With r2SCAN+rVV10, we obtain for BiBr (space group No. 12) a CBM effective mass of 0.22 m₀.
With HSE06@PBE, we obtain for InGa5N6 (space group No. 157) ((10-10)-plane biaxial strain: -1%) a calculated band-gap energy of 2.66 eV.
Calculations on a 2D slab of SnO (strained +1% along both in-plane axes) with GGA-PBE yield a CBM depth below vacuum of 2.35 eV.
Calculations on ordered Hf0.5Ti0.5O2 (space group No. 119) ([110], [001] shear strain component = +1.5%) with GGA-PBEsol (remark: doubtful) yield a hole effective mass (harmonic mean over directions) of 2.542 m₀.
Calculations on FeCo4Ni3 (space group No. 115) with GGA-PBEsol yield a net magnetic moment μ of 1.37 Bohr magnetons per atom.
Calculations on NiCuIn (space group No. 156) (at p = 15 GPa) with revPBE yield a DOS within ~0.4 eV of E_F of 0.461 states/eV per atom.
Calculations on ordered ZnS0.5Se0.5 (space group No. 156) ((0001)-plane biaxial strain: +1.2%) with HSE06@PBE yield a calculated band-gap energy of 2.55 eV.
Calculations on hcp Nb (space group P63/mmc) with r2SCAN meta-GGA yield a DOS within ~0.2 eV of E_F of 1.318 states/eV per atom and a mean carrier speed at the Fermi energy of 4.945 10⁵ m/s.
In experiments on Zr3Al (Pm-3m), the Young's modulus is 135 GPa (L1_2). With EAM (force field), we obtain for L12 Zr3Al a polycrystalline shear modulus in the Voigt-Reuss-Hill approximation of 22.65 GPa, a Young's modulus (Voigt–Reuss–Hill average) of 62.40 GPa, a second-order elastic constant C11 of 97.92 GPa, a second-order elastic constant C12 of 78.56 GPa, a second-order elastic constant C44 of 39.54 GPa and an isotropic Poisson ratio (VRH) of 0.378.
With DFT-LDA, we obtain for InAg4Cd2Sn (space group No. 166) a DOS within ~0.2 eV of E_F of 0.267 states/eV per atom.
With HSEsol, we obtain for CuPbF6 (space group P-1) (+1.5% shear strain between [001] and [100]) a calculated band-gap energy of 1.69 eV.
Calculations on InGa2AlO6 (space group No. 146) (uniaxial [0001] strain of -1.5%) with GGA-PBEsol yield a CBM effective mass of 0.26 m₀.
With GGA-PBEsol, we obtain for SrFe2P4O14 (space group P-1) (spins alternating (001) planes) a largest local spin magnetic moment μ_spin of 4.040 Bohr magnetons and an E − E_FM (reference started ferromagnetic) of -41.95 meV per Fe atom.
With GGA-PBEsol, we obtain for a 2D slab of MoTiSe3Te (keeping the ZrTiSe3Te lattice) a mean distance to the closest neighbouring atom of 2.580 Å, an out-of-plane distance between the outermost atoms of 3.279 Å and an average distance from the Mo site to its 6 nearest neighbors of 2.638 Å.
Calculations on NaVPO5 (space group No. 15) (spins antiparallel between neighbouring (001) planes) with r2SCAN meta-GGA yield a density ρ of 3.542 g/cm3 and a mean distance to the closest neighbouring atom of 1.695 Å.
Calculations on TaWNbP3 (space group No. 8) with PBEsol+SOC yield a DOS within ~0.2 eV of E_F of 0.357 states/eV per atom.
With GGA-PBEsol, we obtain for InGaNSb (space group No. 25) a density ρ of 6.420 g/cm3, a mean distance to the closest neighbouring atom of 2.209 Å, a cell parameter a of 3.286 Å, a b-axis lattice constant of 4.223 Å, a c-axis lattice parameter of 5.971 Å and an average distance from the N site to its 4 nearest neighbors of 2.115 Å.
In experiments on SrSnO3 (Pnma) at ambient pressure, the volume is 13.13 Å³/atom (diffraction). Calculations on tetragonal SrSnO3 (at p = 2.5 GPa) with rigid-ion Morse (force field) yield a volume per atom of 13.2 Å³/atom.
With r2SCAN meta-GGA, we obtain for HfZrTi2O8 (space group Cmm2) (-0.5% uniaxial strain along [100]) (remark: doubtful) a CBM effective mass of 3.82 m₀.
Calculations on NbVZn4 (space group P63/mmc) with GGA-PBE yield a largest local spin magnetic moment μ_spin of 1.090 Bohr magnetons.
As measured, unstrained Cs6OCl4 (R-3c) has a = 13.247, c = 16.58 Å (diffraction). Calculations on Cs6OCl4 (space group No. 167) ((0001)-plane biaxial strain: -1%) with GGA-PBE yield a cell parameter a of 13.44 Å, a c-axis lattice parameter of 17.05 Å, a density ρ of 3.568 g/cm3, a mean distance to the closest neighbouring atom of 3.123 Å, a minimum first-shell coordination distance d_min of Cl of 3.478 Å and a first-shell Cl bond distance (max.) of 3.878 Å.
With GGA-PBE, we obtain for Mo2CoNi (space group No. 47) a volume per atom of 13.0 Å³/atom.
With DFT-LDA, we obtain for a sheet of ZrSeTe (on the lattice of MoSeTe) a work function Φ of 4.88 eV.
With MACE-MPA-0+D3(BJ) (machine-learned potential), we obtain for CuBiOCl2 (space group Cmcm) (remark: without LO-TO splitting) an ω_max(Γ) of 388 cm-1.
With GGA-PBEsol, we obtain for CsTe2O6 (space group No. 166) a formation energy of -1.25 eV per atom.
With GFN1-xTB (tight binding), we obtain for MoNbSe4 (space group No. 187) (at p = 8 GPa) a volume per atom of 16.8 Å³/atom.
Measurements on SiC (F-43m) find a smallest direct gap of 6.0 eV (3C, 298 K). With GGA-PBE, we obtain for β-SiC a calculated direct gap E_g,dir of 4.519 eV.
Calculations on GeSi3C (space group No. 160) with DFT-LDA (remark: doubtful: it includes the strain energy of another functional's geometry) yield a formation energy of 0.39 eV per atom.
With MACE-MPA-0+D3(BJ) (machine-learned potential), we obtain for RbBiZr2O6 (space group P4/mmm) a formation energy of -2.68 eV per atom.
With GGA-PBEsol, we obtain for Ti3Zn (space group Pmm2) a cell parameter a of 2.780 Å, a b-axis lattice constant of 4.657 Å, a c-axis lattice parameter of 4.889 Å, a density ρ of 5.484 g/cm3, a mean distance to the closest neighbouring atom of 2.768 Å and a minimum first-shell coordination distance d_min of Zn of 2.755 Å.
Calculations on ordered Zr0.5Hf0.5H (space group No. 25) with PET-OMat-S (machine-learned potential) yield a volume per atom of 12.8 Å³/atom.
With GGA-PBEsol, we obtain for SbAl3N2P2 (space group No. 6) (at p = 20 GPa) a DOS within ~0.2 eV of E_F of 0.139 states/eV per atom.